Computed values

Compound; Symmetry; System; Functional; Remark; Result; experiment
AgIn3P2Se2; P-4m2; -; MACE-MPA-0 (machine-learned potential); -; "elastic constant C44 21.13 GPa; Poisson's ratio (Hill average) 0.346; longitudinal speed of sound in a polycrystal 3.837 km/s; transverse speed of sound in a polycrystal 1.861 km/s; elastic Debye temperature 205.5 K"; -
fcc Cu; -; -; r²SCAN; -; "lattice constant a 3.581 Å; density 9.193 g/cm³; mean distance to the nearest neighbour 2.532 Å; shortest distance from Cu to another atom 2.532 Å"; a = 3.61 Å (cubic), density 8.92 g/cm³ (fcc, 298 K)
HP1-SiS2; -; -; LDA; without LO-TO splitting; top optical phonon 592 cm⁻¹; SiS2 (bulk chain structure of edge-sharing tetrahedra, Ibam): highest zone-centre phonon 630 cm⁻¹ (Raman)
LiSeSbS; Pm; +4.5% shear strain between [001] and [010]; r²SCAN; -; "energy relative to the unstrained cell 1.924 meV/atom; shear stress 0.563 GPa"; -
Nb2GaC MAX phase; P63/mmc; -; r²SCAN; -; "density 7.690 g/cm³; mean distance to the nearest neighbour 2.345 Å; lattice constant a 3.138 Å; lattice constant c 13.55 Å; shortest distance from Ga to another atom 2.823 Å"; density 7.73 g/cm³ (theoretical density from lattice parameters), a = 3.131 Å (Cr2AlC type)
Pb3Sn2SeTe4; R-3m; -; SCAN; -; volume 32.3 Å³ per atom; -
CdZn4Se4Te; Imm2; -; Stillinger-Weber (force field); without LO-TO splitting; top optical phonon 328 cm⁻¹; -
Ba2STe; P4/mmm; -; PET-MAD-S 1.6 (machine-learned potential); -; energy relative to the R-3m structure 54.70 meV/atom; -
Hf2NbCN2; I4/mmm; -; PBEsol; -; resistivity at 300 K 16.8 μΩ cm; -
SnNbAsO6; P312; -; PBEsol; -; computed band gap 1.33 eV; -
In4AlPAs4; Imm2; -; DD-PBE0; -; computed band gap 0.64 eV; -
CuAgB2S4; I-4; -; TASK; -; mean electron mass 0.50 electron masses; -
MgHg5Se4Te2; P3m1; +1% biaxial strain in the (0001) plane; PET-MAD-S 1.6 (machine-learned potential); without LO-TO splitting; top optical phonon 253 cm⁻¹; -
Sn3STe5; R3; -; rVV10; -; volume 31.2 Å³ per atom; -
AgZn2AlO4; I-42m; -; TASK; -; computed smallest direct gap 1.954 eV; -
AlBiSe2; C2/c; -; MACE-MPA-0 (machine-learned potential); -; energy of formation -0.59 eV per atom; -
Ba2LuVO6; Fm-3m; on the lattice of Ba2ScVO6; HSE06; -; computed band gap 3.02 eV; -
Ba4BiSbO8; Cmmm; -; evGW0@PBEsol; -; computed smallest direct gap 3.468 eV; -
CuGa3P2S2; P-4m2; -; r²SCAN+D3(BJ)-ATM; -; energy of formation -0.63 eV per atom; -
KAgHfF6; P312; -; LDA; -; volume 16.4 Å³ per atom; -
Pb2CuAuO4; P4/mmm; on the lattice of Ba2CuAuO4; MACE-MPA-0 (machine-learned potential); without LO-TO splitting; top optical phonon 543 cm⁻¹; -
SrCaY2Au4Zn4; C2/m; +2.4% biaxial strain in the (001) plane; MACE-MPA-0 (machine-learned potential); -; "energy relative to the unstrained cell 6.348 meV/atom; mean in-plane stress, positive in tension 1.826 GPa"; -
cubic SrF2; Fm-3m; +1.5% shear strain between [001] and [110]; HSE06+BSE; -; "binding energy of the lowest direct exciton 1.286 eV; energy of the lowest bright exciton 7.821 eV; refractive index at 589 nm with excitons 1.562"; unstrained SrF2 (Fm-3m): refractive index 1.459 (at 300 nm)
Tl2AlH5; P4/mmm; -; AFQMC; -; cohesive energy 2.329 eV/atom; -
Pb2SnGeAs4; I-4; -; LDA; without LO-TO splitting; top optical phonon 254 cm⁻¹; -
CdI2-type SnSe2; -; at 4 GPa; r²SCAN+D3(BJ); -; "lowest optical phonon at the zone centre (negative if imaginary) 140.6 cm⁻¹; mean lattice thermal conductivity at 300 K 7.932 W/(m K); lattice thermal conductivity across the c axis at 300 K 10.24 W/(m K); mean lattice thermal conductivity at 300 K with a single isotope of each element 8.131 W/(m K)"; SnSe2 (P-3m1) at ambient pressure: thermal conductivity 6.9 W/(m K) (single crystal, in the basal plane, 300 K, laser flash)
CaPbSe2; R-3m; -; PET-MAD-S 1.6 (machine-learned potential); -; "lowest optical phonon at the zone centre (negative if imaginary) 58.43 cm⁻¹; mean lattice thermal conductivity at 300 K 1.784 W/(m K); lattice thermal conductivity across the c axis at 300 K 1.723 W/(m K); lattice thermal conductivity along the c axis at 300 K 1.905 W/(m K); mean lattice thermal conductivity at 300 K with a single isotope of each element 1.796 W/(m K)"; -
PbTiO3; P21/m; -1.5% biaxial strain in the (100) plane; DD-PBE0+SOC; -; computed smallest direct gap 4.169 eV; -
K4BeAs2; R-3m; -; r²SCAN; -; static permittivity 7.8; -
Ag2CdSnS4; Pm; +3% uniaxial strain along [100]; r²SCAN+rVV10; -; "energy relative to the unstrained cell 3.537 meV/atom; uniaxial stress, positive in tension 1.590 GPa"; -
V3Cr; P4/mmm; -; HSE06; -; computed band gap 0.00 eV; -
CsHgBrCl2; P21/m; -; r²SCAN; -; energy of formation -1.37 eV per atom; -